First-principles data

Formula	Symmetry	measured	Method	Theoretical electronic band gap [eV]
potassium magnesium titanium oxide (K$_{2}$MgTi$_{5}$O$_{12}$)	Amm2	-	r2SCAN meta-GGA	3.37
zirconium titanium sulfide (Zr$_{5}$Ti$_{9}$S$_{28}$)	P2/m	-	r2SCAN+rVV10	0.33
tungsten molybdenum telluride (WMo$_{2}$Te$_{6}$)	P-6m2	-	HSE06 hybrid DFT	1.30
BaNNbO$_{2}$	P4mm	BaNNbO2 (alloy, Pm-3m): band gap = 1.7 eV	HSE06 hybrid DFT	2.55